{"formula": "Sc2HfAg", "sg": "P4/mmm, no. 123", "xc": "GGA-PBEsol", "electron-phonon resistivity at 300 K [uOhm cm]": 30.8}
{"formula": "Ta2NbAsP2", "sg": "Amm2, no. 38", "xc": "GGA-PBEsol", "remark": "without LO-TO splitting", "highest optical phonon frequency at Γ [1/cm]": 375}
{"formula": "Ca2Ga3Ge", "sg": "Cm, no. 8", "xc": "GGA-PBEsol", "lowest optical phonon frequency at Γ (imaginary shown as negative) [1/cm]": 76.70, "λep": 0.611, "electron MFP at 300 K [nm]": 4.339}
{"formula": "KCdI2Br", "sg": "P4/mmm, no. 123", "xc": "PET-MAD-S 1.6 (machine-learned potential)", "V/N [A^3/atom]": 38.4}
{"formula": "ordered MgSe0.5Te0.5", "sg": "P4/mmm, no. 123", "case": "[100]–[001] shear strain: +1.12%", "xc": "HSE", "theoretical band gap [eV]": 1.38}
{"formula": "BaPbWO6", "sg": "P312", "xc": "DFT-LDA", "⟨ε∞⟩": 4.994, "long-wavelength refractive index n∞ averaged over polarisation directions": 2.235}
{"formula": "Cs2NaLiSe2", "sg": "P-4m2, no. 115", "xc": "TASK", "theoretical minimum direct band gap [eV]": 4.491}
{"formula": "Sb4S2Te3Se", "sg": "Pm, no. 6", "xc": "rVV10", "heat of formation [eV/atom]": -0.24}
{"formula": "Cs2SI4Br2", "sg": "I4/mmm, no. 139", "xc": "GGA-PBEsol", "remark": "doubtful", "⟨ε∞⟩": 7.341, "long-wavelength refractive index n∞ averaged over polarisation directions": 2.709}
{"formula": "AlInGa4P4Sb2", "sg": "P1, no. 1", "xc": "DD-r2SCANH", "theoretical band gap [eV]": 1.45}
{"formula": "VWNbRu", "sg": "F-43m, no. 216", "xc": "GGA-PBEsol", "theoretical band gap [eV]": 0.00}
{"formula": "KO3", "sg": "P21, no. 4", "xc": "r²SCAN", "theoretical density [g/cm3]": 2.415, "mean nearest-neighbor separation [Å]": 1.699, "a-axis length [Å]": 4.205, "unit-cell edge length b [Å]": 5.279, "unit-cell parameter c [Å]": 5.481, "interaxial angle β in the conventional cell [°]": 100.1}
{"formula": "Rb2Cu2HfS4", "sg": "C222", "case": "+3% uniaxial strain along [001]", "xc": "HSE", "a-axis length [Å]": 5.745, "unit-cell edge length b [Å]": 13.41, "unit-cell parameter c [Å]": 5.939, "theoretical density [g/cm3]": 4.391, "mean nearest-neighbor separation [Å]": 2.643, "shortest Hf–neighbor distance in the first coordination shell [Å]": 2.381}
{"formula": "VAu5", "sg": "P2/m, no. 10", "case": "(001)-plane biaxial strain: +1.5%", "xc": "HSE", "density of electronic states g(E) within roughly 0.4 eV on either side of the Fermi level [states/eV per atom]": 0.275, "largest local spin magnetic moment μ_spin [μ_B]": 2.679, "strain energy Es [meV atom⁻¹]": 2.702, "mean in-plane stress (negative in compression) [GPa]": 1.658}
{"formula": "Hg2Mg4SeTe5", "sg": "P3m1, no. 156", "case": "uniaxial strain ∥ [11-20]: -1.6%", "xc": "GW (G0W0@r2SCAN)", "theoretical minimum direct band gap [eV]": 0.747}
{"formula": "epsilon-Ti2N", "sg": "P42/mnm, no. 136", "case": "uniaxial strain ∥ [110]: +0.75%", "xc": "r2SCAN-L", "V/N [A^3/atom]": 12.4, "measured": "unstrained Ti2N (P42/mnm): volume = 12.37 Å³/atom (diffraction)"}
{"formula": "Ba2SrTiSn2O9", "sg": "P-3m1, no. 164", "xc": "GGA-PBEsol", "V/N [A^3/atom]": 13.3}
{"formula": "CaSc2Cu3", "sg": "P4/mmm, no. 123", "xc": "GGA-PBEsol", "heat of formation [eV/atom]": -0.18}
{"formula": "NaTlS5", "sg": "Cm", "xc": "GGA-PBEsol", "static relative permittivity": 12.3}
{"formula": "InGa3P3Sb", "sg": "P3m1", "case": "+0.8% biaxial strain in the (11-20) plane", "xc": "HSEsol+SOC", "remark": "doubtful: the gap is so narrow that the bands may be crossed or inverted", "theoretical band gap [eV]": 0.11}
{"formula": "HfSi4C5", "sg": "P3m1, no. 156", "xc": "GGA-PBEsol", "me* [mₑ]": 1.01}
{"formula": "K3NaC4N4", "sg": "Fmm2, no. 42", "xc": "GGA-PBEsol", "heat of formation [eV/atom]": -0.19}
{"formula": "BeCu2GeSe4", "sg": "I-42m, no. 121", "xc": "GGA-PBEsol", "V/N [A^3/atom]": 20.0}
{"formula": "LiCo2Si", "sg": "Fm-3m, no. 225", "xc": "WC", "density of electronic states g(E) within roughly 0.2 eV on either side of the Fermi level [states/eV per atom]": 0.553, "⟨vF⟩ [10⁵ m/s]": 3.998}